Simulation summary

At the r2SCAN meta-GGA level, a (110) slab of tetragonal intermetallic FeIr₄Zn in P4/mmm, #123 (7.6 Å thick) (remark: not the ground state) shows a net magnetic moment of 0.6 μB/atom.

According to r2SCAN meta-GGA, a (110) slab of cubic intermetallic TiVRhGa in F4̄3m, #216 (8.6 Å thick) has a net magnetic moment of 0.8 μB/atom.

According to PBEsol+SOC, a (100) slab of tetragonal intermetallic Pd₃Ni in I4/mmm, #139 (3.8 Å thick) has a net magnetic moment of 0.5 μB/atom.

According to r²SCAN+rVV10, the (110) surface of TiVAl2 in P4/mmm (5.8 Å film) (remark: doubtful) has a net magnetic moment of 0.3 μB/atom.

At the r2SCAN meta-GGA level, tetragonal intermetallic VFe₂Zn₃ in P4/mmm, #123 shows a net magnetic moment of 0.9 μB/atom.

According to HSEsol, a (010) slab of orthorhombic ZnVO₃ (zinc vanadium oxide) in Cmcm, #63 (10.2 Å thick) has a net magnetic moment of 0.2 μB/atom.

At the r²SCAN+rVV10 level, a (010) slab of monoclinic PtNi₂Ag₃O₆ (platinum nickel silver oxide) in C2/m, #12 (13.5 Å thick) shows a net magnetic moment of 0.3 μB/atom.

At the HSE06 hybrid DFT level, the (100) surface of LaNi9In2 in P4/mbm (4.1 Å film) shows a net magnetic moment of 0.6 μB/atom.

According to BEEF-vdW, the (100) surface of TiV2Mn in Immm (5.8 Å film) has a net magnetic moment of 0.6 μB/atom.

According to TASK, a (101) slab of tetragonal FeIn₂S₄ (iron indium sulfide) in I4̄2m, #121 (14.8 Å thick) has a net magnetic moment of 0.6 μB/atom.

According to DFT (PBEsol), triclinic intermetallic Pt₄CoNi₃Ga₄ in P1̄, #2 has a net magnetic moment of 0.1 μB/atom.

At the optB88-vdW level, a (101̄1) slab of rhombohedral intermetallic Co₄Pd in R3̄m, #166 (6.6 Å thick) shows a net magnetic moment of 1.5 μB/atom.

According to r2SCAN meta-GGA, tetragonal DyNiSb₂ (dysprosium nickel antimonide) in P4/nmm, #129 has a net magnetic moment of 1.2 μB/atom.

According to DFT (PBEsol), tetragonal intermetallic Rh₄Co₅ in I4/mmm, #139 has a net magnetic moment of 1.0 μB/atom.

According to DFT (PBEsol), a (100) slab of C38-type MnAlGe (5.8 Å thick) has a net magnetic moment of 0.8 μB/atom.

At the r2SCAN meta-GGA level, a (100) slab of tetragonal Rb₃NiO₂ (rubidium nickel oxide) in P4₂/mnm, #136 (9.3 Å thick) (remark: doubtful) shows a net magnetic moment of 0.2 μB/atom.

At the DFT (PBEsol) level, tetragonal intermetallic MoCo₃Ni₄ in I4/mmm, #139 shows a net magnetic moment of 0.6 μB/atom.

When Ni0.5Pt0.5 (alloy, Fm-3m) is measured, the saturation moment per atom is 0.22 μB (average moment per atom). According to r2SCAN meta-GGA, monoclinic intermetallic NiPt in C2/m, #12 has a net magnetic moment of 0.6 μB/atom.

At the vdW-DF level, rhombohedral intermetallic RuRh₂Co in R3̄m, #166 shows a net magnetic moment of 0.4 μB/atom.

According to DFT (PBEsol), a (110) slab of cubic intermetallic HfNbMn₂ in Fm3̄m, #225 (6.5 Å thick) has a net magnetic moment of 0.6 μB/atom.

At the r2SCAN meta-GGA level, a (100) slab of tetragonal Ca₂CuFeO₃Se in P4/nmm, #129 (5.7 Å thick) shows a net magnetic moment of 0.6 μB/atom.

According to DFT (PBEsol), the (010) surface of FeCo3Pd3 in Imm2 (5.3 Å film) has a net magnetic moment of 1.4 μB/atom.

According to DFT (PBEsol), the (11-20) surface of NiAgF2 in R-3m (8.7 Å film) has a net magnetic moment of 0.5 μB/atom.

According to r2SCAN meta-GGA, a (001) slab of monoclinic Ca₂FeN₂ (calcium iron nitride) in C2/m, #12 (11.2 Å thick) (remark: not the ground state) has a net magnetic moment of 0.4 μB/atom.

At the r2SCAN meta-GGA level, a (112̄0) slab of hexagonal intermetallic MnNiSn in P6₃/mmc, #194 (8.6 Å thick) shows a net magnetic moment of 1.4 μB/atom.

At the DFT-LDA level, monoclinic intermetallic MnCoPtNi₆ in Cm, #8 shows a net magnetic moment of 0.9 μB/atom.

According to r2SCAN meta-GGA, a (010) slab of orthorhombic NbFeGe (niobium iron germanide) in Pnma, #62 (9.5 Å thick) has a net magnetic moment of 0.8 μB/atom.

According to optB88-vdW, Cs2RuF2Br4 in I4/mmm has a net magnetic moment of 0.2 μB/atom.

At the WC level, Co4Pt5Zn in P4/mmm shows a net magnetic moment of 0.9 μB/atom.

At the DFT (PBEsol) level, tetragonal intermetallic Hf₅ZrCo₄ in P4/mmm, #123 shows a net magnetic moment of 0.1 μB/atom.

At the r²SCAN+rVV10 level, an isolated sheet of tetragonal FeCuO (iron copper oxide) in P4/nmm, #129 (1-layer) (remark: not the ground state) shows a net magnetic moment of 1.3 μB/atom.

According to r2SCAN meta-GGA, the (11-20) surface of Eu2PBr in R-3m (8.4 Å film) has a net magnetic moment of 3.5 μB/atom.